Simulation summary

- vacancy-ordered double perovskite Cl6Rb2W: DFT-LDA density of states within about 0.2 eV of the Fermi level 1.203 states/eV per atom
- BGeLiO4 (space group I-4): PBEsol+D3(BJ) volume 10.0 Å³/atom; vs measured: volume = 9.99 Å³/atom (diffraction)
- ZnBe4SSe4 (space group I-4m2): hybrid DFT (HSE06) lowest optical phonon at the zone centre (negative if imaginary) 72.23 cm⁻¹
- Mg-Sn compound MgSn8 (space group I4/mmm): hybrid DFT (HSE06) volume 26.4 Å³/atom